Computed values

| compound | symmetry | system | functional | magnetic moment per atom [μB per atom] | experiment |
|---|---|---|---|---|---|
| RbAgFeO2 | Cccm | - | r2SCAN | 0.00 | - |
| Ba2LaCu3O6 (barium lanthanum copper oxide) | P4/mmm, tetragonal | using the Ba2LaAg3O6 cell parameters | PBEsol | 0.04 | - |
| intermetallic Mn2HgCd | Fm-3m, cubic | under uniaxial strain of +2.4% in the [111] direction | LDA | 0.00 | - |
| half-Heusler AuMnSn | - | - | PBE | 1.37 | saturation moment per atom 1.267 μB (saturation magnetisation) |
| BiRuSc2O6 | R3 | on the lattice of BiRuFe2O6 | AM05 | 0.10 | - |
| Mn2GaAlGe2 (manganese gallium aluminum germanide) | P4mm, tetragonal | -2.4% (110) biaxial strain | PBE | 0.55 | - |
| intermetallic CoAgCu3 | Imm2, orthorhombic | under uniaxial strain of -1% in the [010] direction | PBE | 0.33 | - |
| Fe2AsCl | - | atomically thin sheet | PBE | 1.16 | - |